According to HSE06, KRbAsOF5 (Imm2) has an atomic volume of 17 Å3/atom.
According to r2SCAN, BaAu₂InSn (I4̄m2) has an atomic volume of 26 Å3/atom.
At the PBEsol level, ZrAgSn (F4̄3m) shows an atomic volume of 22 Å3/atom.
According to HSE06, Ba₂In₂O₅ (P2₁/c) has an atomic volume of 23 Å3/atom. In the lab, Ba2In2O5 (Ima2) shows a volume of 16.97 Å³/atom (diffraction).